LDA gives a 2D form of Pt2SeTe (remark: without LO-TO splitting) a highest zone-center phonon frequency of 202 cm⁻¹.
PBEsol gives PdAuSn8 (C222, No. 21) (under biaxial strain of -0.75% in the (001) plane) a longest distance from Sn to its first shell of neighbours of 3.031 Å and a strain normal to the (001) plane of 0.595 %.
PBE+D3(BJ) gives indium oxide bromide (Pmmn, No. 59) (+4.5% uniaxial deformation along [010]) a longest distance from In to its first shell of neighbours of 2.236 Å and a mean transverse strain of -1.337 %.
SevenNet-0 (machine-learned potential) predicts that a 2D form of nickel(II) selenide (isotropic in-plane strain of +1%) has an energy relative to the unstrained cell of 0.298 meV/atom and a mean in-plane stress, positive in tension of 0.141 N/m.
PBEsol+D3(BJ) gives β-magnesium dichloride (P-3m1, No. 164) (+1.5% biaxial (0001) strain at constant perpendicular cell length) a calculated smallest direct gap of 5.386 eV. As measured, unstrained MgCl2 (R-3m) has a band gap of 7.5 eV (estimated from Cl K X-ray emission and absorption spectra).
HSE06@PBE predicts that HfWO5 (Pmm2, No. 25) (under biaxial strain of +2% in the (001) plane) has a calculated band gap of 1.7 eV.
HSE06 predicts that boron subphosphide (R-3m, No. 166) has a calculated band gap of 3.2 eV. In the lab, B6P (R-3m) shows a band gap of 3.3 eV (300 K, indirect).
r2SCAN+D3(BJ) gives WMo3Se8 (P-6m2, No. 187) (strained +1.5% in shear between [0001] and [11-20]) a calculated smallest direct gap of 1.378 eV.
PBE predicts that VWO5 (Cc) has a volume of 11 Å³ per atom.
MACE-MPA-0 (machine-learned potential) predicts that ZrNbSi2 (Pmmm, No. 47) has a formation energy of -0.4 eV per atom.
PBE+rVV10L predicts that a 2D form of Ge4Te3S has an ionization potential of 4.3 eV.
PBE predicts that KBiHf2O6 (Amm2, No. 38) (remark: doubtful) has a mean electron effective mass of 1.16 electron masses.
optB88-vdW predicts that Pt2AgZn (Pmmm) (-2% biaxial strain in the (100) plane) has a density of states within about 0.2 eV of the Fermi level of 0.329 states/eV per atom, a mean Fermi velocity of 7.925 10⁵ m/s, an energy relative to the unstrained cell of 8.775 meV/atom and a mean in-plane stress, positive in tension of -4.200 GPa.
PBE predicts that CrMn2Fe3Ge2 (R3m, No. 160) has a net magnetic moment of 0.1 μB per atom.
PBE predicts that Sc2InN3 (P-3m1, No. 164) (strained +2.4% in shear between [0001] and [1-100]) has a mean distance to the nearest neighbour of 2.258 Å, a shortest distance from N to its first shell of neighbours of 2.231 Å and a longest distance from N to its first shell of neighbours of 2.353 Å.
rSCAN predicts that MgZn3O4 (P3m1, No. 156) has a calculated smallest direct gap of 1.625 eV. Experimentally, MgZn3O4 (alloy, P63mc) has a band gap of 3.83 eV (film, optical absorption).
r²SCAN predicts that niobium mononitride (Fm-3m, No. 225) has a density of states within about 0.2 eV of the Fermi level of 0.440 states/eV per atom and a mean Fermi velocity of 8.753 10⁵ m/s.
PBEsol predicts that SnGe (F-43m) has a volume of 29 Å³ per atom.
PBE+D3(BJ) predicts that PtPb2 (I4/mmm, No. 139) has an elastic constant C13 of 42.22 GPa, an elastic constant C33 of 67.70 GPa, an elastic constant C44 of 6.10 GPa, a Poisson's ratio (Hill average) of 0.406, a longitudinal speed of sound in a polycrystal of 2.267 km/s and a transverse speed of sound in a polycrystal of 0.903 km/s.
GW (G₀W₀@PBE) gives PbMgSeTe (P3m1, No. 156) a calculated smallest direct gap of 2.486 eV.
r2SCAN+rVV10 predicts that NaLuTi2O6 (Amm2, No. 38) (under 5 GPa pressure) has a hole mass (harmonic mean over directions) of 1.415 m_e.
HSE06 predicts that rutile stannic oxide has a calculated smallest direct gap of 2.303 eV. As measured, SnO2 (P42/mnm) has a band gap of 3.6 eV (n-type).
PBE gives beta1-Cu3Al (Fm-3m, No. 225) a density of states within about 0.2 eV of the Fermi level of 0.273 states/eV per atom and a mean Fermi velocity of 11.73 10⁵ m/s.
rev-vdW-DF2 predicts that SnGeO2 (P4/nmm) (+1.6% biaxial strain in the (001) plane) has a calculated band gap of 1.1 eV.